formula	symmetry	case	theory	remark	result	experiment
Cu2SiSTeSe	P21	-	HSE06	-	theoretical direct band gap 1.671 eV	-
Zr2CoGe	P21/m	-	GGA-PBEsol	-	enthalpy of formation -0.7 eV/atom	-
tetragonal MnRe3Ga4Si4	I4mm	+1.5% uniaxial strain along [110]	revPBE0	-	theoretical direct band gap 1.797 eV	-
SC16 GaAs	Pa-3	-	SevenNet-l3i5 (machine-learned potential)	without LO-TO splitting	highest phonon wavenumber at q = 0 (without LO–TO splitting) 213 cm⁻¹	GaAs (F-43m): highest zone-centre phonon 269.1 cm⁻¹ (polycrystal, 295 K, micro-Raman)
Sr2IrBiO6	P-1	on the lattice of Ba2IrBiO6	SevenNet-l3i5 (machine-learned potential)	without LO-TO splitting	highest phonon wavenumber at q = 0 (without LO–TO splitting) 594 cm⁻¹	-
hexagonal W2P3	P63/mmc	-	optPBE-vdW	-	volume per atom 17 Å³/atom	-
KSr2SbO	P4/mmm	-	MACE-MPA-0 (machine-learned potential)	-	single-crystal elastic constant C44 25.38 GPa; Hill-averaged Poisson ratio 0.233; polycrystalline P-wave velocity 4.364 km/s; shear sound speed (polycrystalline) 2.575 km/s; Debye temperature from elastic constants 281.7 K	-
orthorhombic LuNbGe4	Amm2	on the lattice of LuHfGe4	GGA-PBEsol	doubtful: it relaxed to a cell whose proportions differ from the given one's by over 8%; without LO-TO splitting	highest phonon wavenumber at q = 0 (without LO–TO splitting) 227 cm⁻¹	-
trigonal Cs2Y2S3Te	P3m1	-4.5% biaxial strain in the (0001) plane	HSE06	-	theoretical direct band gap 1.750 eV	-
tetragonal BaAgSeF	P4/nmm	+1% uniaxial strain along [100]	PET-OMAD-S+D3(BJ) (machine-learned potential)	-	volume per atom 21 Å³/atom	-
monoclinic Ba2SbNbO6	C2/m	-	r²SCAN	without LO-TO splitting	highest phonon wavenumber at q = 0 (without LO–TO splitting) 733 cm⁻¹	-
rhombohedral Ge3Si	R3m	-1% biaxial strain in the (0001) plane	evGW0@r2SCAN	-	theoretical bandgap energy 0.9 eV	-